DFT results

PBEsol predicts that RuWO₅ (ruthenium tungsten oxide) (space group Amm2) (remark: without LO-TO splitting) has a maximum zone-center phonon frequency (no LO-TO splitting) of 902 1/cm.
PBEsol predicts that MgSnN₂ (magnesium tin nitride) (space group R3m) (remark: without LO-TO splitting) has a maximum zone-center phonon frequency (no LO-TO splitting) of 663 1/cm.
PET-OMAD-S (machine-learned potential) predicts that Hf3SiCN3 (space group P4mm) (remark: without LO-TO splitting) has a maximum zone-center phonon frequency (no LO-TO splitting) of 642 1/cm.
PBEsol predicts that W2C (space group Pbcn) (remark: without LO-TO splitting) has a maximum zone-center phonon frequency (no LO-TO splitting) of 752 1/cm.
PBEsol gives Pb₂InSbO₆ (space group P4/mmm) (remark: without LO-TO splitting) a maximum zone-center phonon frequency (no LO-TO splitting) of 729 1/cm.
PET-MAD-S 1.6 (machine-learned potential) predicts that ordered Ga₀.₅In₀.₅Bi (space group P3m1) (remark: without LO-TO splitting) has a maximum zone-center phonon frequency (no LO-TO splitting) of 175 1/cm.
PBE+D3(BJ) predicts that ordered W₀.₅Mo₀.₅S₁.₅Se₀.₅ (space group P3m1) (at a pressure of 2 GPa) (remark: without LO-TO splitting) has a maximum zone-center phonon frequency (no LO-TO splitting) of 448 1/cm.
PBEsol predicts that Ga7P4As3 (space group R3) (+1% biaxial strain in the (0001) plane, other dimensions held) (remark: without LO-TO splitting) has a maximum zone-center phonon frequency (no LO-TO splitting) of 361 1/cm.
GFN1-xTB (tight binding) gives ordered GaP₀.₂₅As₀.₅Sb₀.₂₅ (space group Cm) (remark: without LO-TO splitting) a maximum zone-center phonon frequency (no LO-TO splitting) of 305 1/cm.
PBEsol gives ordered Mg₀.₅Cd₀.₅S (space group P4/mmm) (remark: without LO-TO splitting) a maximum zone-center phonon frequency (no LO-TO splitting) of 274 1/cm.
revPBE gives a sheet of MoSe2 (remark: without LO-TO splitting) a maximum zone-center phonon frequency (no LO-TO splitting) of 340 1/cm.
MACE-MPA-0 (machine-learned potential) gives TiSi (titanium monosilicide) (space group Cmmm) ((010)-plane biaxial strain: -0.5%) (remark: without LO-TO splitting) a maximum zone-center phonon frequency (no LO-TO splitting) of 384 1/cm.
PET-MAD-S 1.6 (machine-learned potential) predicts that Tl₂YAuCl₆ (thallium yttrium gold chloride) (space group Fm3̄m) (remark: without LO-TO splitting) has a maximum zone-center phonon frequency (no LO-TO splitting) of 322 1/cm.
Stillinger-Weber (force field) gives CdHgZnTe₃ (cadmium mercury zinc telluride) (space group Imm2) (remark: without LO-TO splitting) a maximum zone-center phonon frequency (no LO-TO splitting) of 258 1/cm.
PET-OMAD-S+D3(BJ) (machine-learned potential) predicts that 2H-CuGaO2 (space group P63/mmc) (+3% biaxial strain in the (0001) plane, other dimensions held) (remark: without LO-TO splitting) has a maximum zone-center phonon frequency (no LO-TO splitting) of 722 1/cm. In experiments on unstrained CuGaO2 (rhombohedral delafossite, R-3m), the highest zone-centre phonon is 729 cm⁻¹ (Raman spectroscopy).
SevenNet-l3i5 (machine-learned potential) gives InBN₂ (space group P3m1) (remark: without LO-TO splitting) a maximum zone-center phonon frequency (no LO-TO splitting) of 1098 1/cm.
SevenNet-0 (machine-learned potential) gives Sr₂ZrNbO₆ (strontium zirconium niobium oxide) (space group C2/m) (remark: without LO-TO splitting) a maximum zone-center phonon frequency (no LO-TO splitting) of 674 1/cm.
MACE-MPA-0 (machine-learned potential) gives SnCSi₂O₈ (space group Imm2) (remark: without LO-TO splitting) a maximum zone-center phonon frequency (no LO-TO splitting) of 2388 1/cm.
PET-OMat-S (machine-learned potential) predicts that full-Heusler NbFe₂Al (space group Fm3̄m) ((001)-plane biaxial strain: -0.75%) (remark: without LO-TO splitting) has a maximum zone-center phonon frequency (no LO-TO splitting) of 343 1/cm.
MACE-MPA-0 (machine-learned potential) predicts that SrSnZr2O6 (space group Pmm2) (remark: without LO-TO splitting) has a maximum zone-center phonon frequency (no LO-TO splitting) of 701 1/cm.
MACE-MPA-0 (machine-learned potential) predicts that SrZnS₂ (strontium zinc sulfide) (space group R3̄m) (remark: without LO-TO splitting) has a maximum zone-center phonon frequency (no LO-TO splitting) of 276 1/cm.
PET-OMat-S (machine-learned potential) predicts that La₂O₂Se (lanthanum oxyselenide) (space group P3̄m1) ((0001)-plane biaxial strain: -2%) (remark: without LO-TO splitting) has a maximum zone-center phonon frequency (no LO-TO splitting) of 373 1/cm.
MACE-MPA-0 (machine-learned potential) gives TaP (space group Fm-3m) (remark: without LO-TO splitting) a maximum zone-center phonon frequency (no LO-TO splitting) of 258 1/cm. In the lab, TaP (non-centrosymmetric body-centred tetragonal (NbAs type), I41md) shows a highest zone-centre phonon of 410.9 cm⁻¹ (single crystal, 300 K, polarized micro-Raman).
LDA predicts that ordered W₀.₅Mo₀.₅O₃ (space group P4mm) (at a pressure of 1.5 GPa) (remark: without LO-TO splitting) has a maximum zone-center phonon frequency (no LO-TO splitting) of 1052 1/cm.
rev-vdW-DF2 gives ordered In₀.₅Al₀.₅N (space group R3̄m) (remark: without LO-TO splitting) a maximum zone-center phonon frequency (no LO-TO splitting) of 592 1/cm.
PBEsol gives FePt (iron platinum) (space group Pm3̄m) (remark: not the ground state; without LO-TO splitting) a maximum zone-center phonon frequency (no LO-TO splitting) of 175 1/cm.
PBEsol gives Cs₂TeI₆ (cesium tellurium iodide) (space group Fm3̄m) (under uniaxial strain of +1% in the [111] direction) (remark: without LO-TO splitting) a maximum zone-center phonon frequency (no LO-TO splitting) of 162 1/cm.
r2SCAN gives Ba2H3NSe6 (space group P-62m) (remark: without LO-TO splitting) a maximum zone-center phonon frequency (no LO-TO splitting) of 2345 1/cm.
PBEsol gives an atomically thin sheet of TaS₂ (tantalum disulfide) (biaxial in-plane strain ε = +0.75%) (remark: without LO-TO splitting) a maximum zone-center phonon frequency (no LO-TO splitting) of 373 1/cm.
PBEsol gives InGaAlN₃ (indium gallium aluminum nitride) (space group Imm2) (remark: without LO-TO splitting) a maximum zone-center phonon frequency (no LO-TO splitting) of 685 1/cm.
LDA gives ordered AlSb₀.₅As₀.₅ (space group P4̄m2) (remark: without LO-TO splitting) a maximum zone-center phonon frequency (no LO-TO splitting) of 364 1/cm.
PBEsol gives BiScAl₂O₆ (bismuth scandium aluminum oxide) (space group P2₁/c) (remark: without LO-TO splitting) a maximum zone-center phonon frequency (no LO-TO splitting) of 820 1/cm.